First-principles data

Formula & Symmetry & Case & Method & Remark & Maximum zone-center phonon frequency (no LO-TO splitting) [cm⁻¹] & measured \\
\hline
Rb$_{4}$CuAsBr$_{3}$ & P$\bar{6}$m2, hexagonal & - & PET-OMat-S (machine-learned potential) & without LO-TO splitting & 396 & - \\
Au2GaBSi2 & P-6m2 & - & PET-OMAD-S (machine-learned potential) & without LO-TO splitting & 494 & - \\
SiO$_{2}$ & I4$_{1}$/amd, tetragonal & - & DFT (PBEsol) & without LO-TO splitting & 922 & SiO2 (rutile (stishovite), P42/mnm): highest zone-centre phonon 967 cm⁻¹ (Raman scattering) \\
Na$_{6}$PBi & P$\bar{6}$m2, hexagonal & (0001) biaxial strain, ε$_{∥}$ = +2.25%, ε$_{⊥}$ = 0 & PET-OMAD-S (machine-learned potential) & without LO-TO splitting & 211 & - \\